Computed values

PBEsol gives GaRu2Al in Fm-3m (on the lattice of GaNi2Al) a lowest optical phonon frequency at Γ (imaginary shown as negative) of 233.2 cm-1.

As measured, unstrained CaHg5 (phase not stated) has a band gap of 0 eV (a metal, no gap). PBE gives CaHg5 in F-43m (on the lattice of CaGa5) a calculated energy gap of 0.00 eV.

PBE predicts that AlInGa2O6 in P-3m1 has a formation energy from the elements of -1.96 eV atom⁻¹.

RPBE gives Cu2InAlO4 in P-3m1 (+1.6% biaxial strain in the (0001) plane, other dimensions held) a conduction-band effective mass of 0.50 m0.

PBEsol predicts that HfSiTe in P4/nmm has a lowest optical phonon frequency at Γ (imaginary shown as negative) of 69.29 cm-1.

PBEsol predicts that MgCd3O4 in P3m1 has a formation energy from the elements of -1.39 eV atom⁻¹.

mBJ gives CaSnHf2O6 in Amm2 a calculated energy gap of 3.90 eV.

WC gives MgLiF3 in Pm-3m a calculated energy gap of 5.90 eV.

r²SCAN gives TiMo2SnS8 in C2/m ((001) biaxial strain, ε = +0.8%) an average DOS within approximately ±0.4 eV of the Fermi level of 0.483 states/eV per atom, a total energy per atom referenced to zero strain of 0.821 meV atom⁻¹ and a half-trace of the in-plane stress tensor (compression negative) of 0.963 GPa.

Measurements on NiSi2 (Fm-3m) find a volume of 13.17 Å³/atom (diffraction). r²SCAN gives NiSi2 in Fm-3m an average volume per atom of 13.0 A^3/atom.

TPSS gives MgMnSSe in Pmm2 (in the MgZnSSe lattice) a magnetic moment of 1.25 μB per atom.

PBE predicts that Ni in Fm-3m (antiferromagnetic order between adjacent (111) planes) (remark: doubtful) has an average DOS within approximately ±0.4 eV of the Fermi level of 2.066 states/eV per atom.

revPBE predicts that MoNb2N3 in P4/mmm has an average DOS within approximately ±0.4 eV of the Fermi level of 0.540 states/eV per atom.

B3LYP predicts that SnSiC2 in P63mc (under uniaxial strain of -1.5% in the [0001] direction, other dimensions fixed) has a calculated min. direct gap of 3.694 eV.

GLLB-SC predicts that AlBN2 in Pmm2 has a conduction-band effective mass of 0.50 m0.

PET-OMat-S (machine-learned potential) gives CoCuSnBi in P3m1 a G_VRH of 35.00 GPa, an E_Hill of 91.69 GPa, an elastic constant C11 of 121.9 GPa, an elastic constant C12 of 68.20 GPa, an elastic constant C13 of 53.27 GPa and an elastic constant C33 of 130.4 GPa.

rev-vdW-DF2 gives WAsI in Pm ((001) biaxial strain, ε = -1.5%) an average volume per atom of 22.9 A^3/atom.

r²SCAN gives a nanosheet of BiSbSeTe2 (remark: doubtful) an ionization potential (IP) of 5.26 eV.

PBE predicts that La2YLuO6 in Pm (-3.6% uniaxial strain along [010], other dimensions held) (remark: doubtful) has an orientationally averaged effective hole mass (harmonic average) of 1.148 m0 and a total energy per atom referenced to zero strain of 13.21 meV atom⁻¹.

Experiment gives BaSrTi2O6 (alloy, Pm-3m) a smallest direct gap of 3.96 eV (film, optical transmittance). vdW-DF-C09 gives BaSrTi2O6 in Pm (at a pressure of 3 GPa) (remark: doubtful) a calculated min. direct gap of 2.104 eV.

vdW-DF-cx gives KTlAl2Cl8 in Cmmm an average volume per atom of 25.5 A^3/atom.

r²SCAN predicts that Si5GeN8 in Cc ((001) biaxial strain, ε = -1%) has a longest N bond length in the first coordination shell of 1.836 Å and a lattice strain perpendicular to the (001) planes of 0.572 %.

Experimentally, PdCu3 (Pm-3m) has a = 3.65 Å (L1_2). PBE gives L12 PdCu3 a density of 9.619 g/cm3, an avg. NN distance r_NN of 2.627 Å, a lattice parameter along the a axis of 3.715 Å and a mean distance d_avg of the 12 nearest atoms from the Pd site of 2.627 Å.

r²SCAN predicts that Al2Ru in P-3m1 has an average DOS within approximately ±0.2 eV of the Fermi level of 0.516 states/eV per atom and an average Fermi velocity of 5.846 10⁵ m/s.

PET-OMat-S (machine-learned potential) gives GaAlSb2 in P-4m2 (+3% [110] uniaxial strain) (remark: without LO-TO splitting) a highest optical phonon frequency at Γ of 310 cm-1.

LDA predicts that a nanosheet of MoSe2 has an ionization potential (IP) of 5.63 eV.

SevenNet-0 (machine-learned potential) gives Al3BSb2As2 in Pmm2 a K_0 of 67 GPa.

PET-OMat-S (machine-learned potential) gives BaGaGeH in P3m1 (+3% biaxial strain in the (11-20) plane) an average volume per atom of 22.8 A^3/atom.

PET-OMAD-S (machine-learned potential) predicts that ScAlP2 in R-3m has a formation energy from the elements of -0.90 eV atom⁻¹.

LDA predicts that CoNiGeSi in Pmc21 (applied [001]–[100] shear of +5.4%) has an avg. NN distance r_NN of 2.253 Å, a shortest Ni–neighbor distance in the first coordination shell of 2.291 Å and a longest Ni bond length in the first coordination shell of 2.745 Å.

AM05 gives Ba2FeNbO6 in P4/mmm ((110) biaxial strain, ε = +0.8%) a magnetic moment of 0.40 μB per atom.

PBE+D3(BJ) gives InAl3N4 in P3m1 an average volume per atom of 11.7 A^3/atom.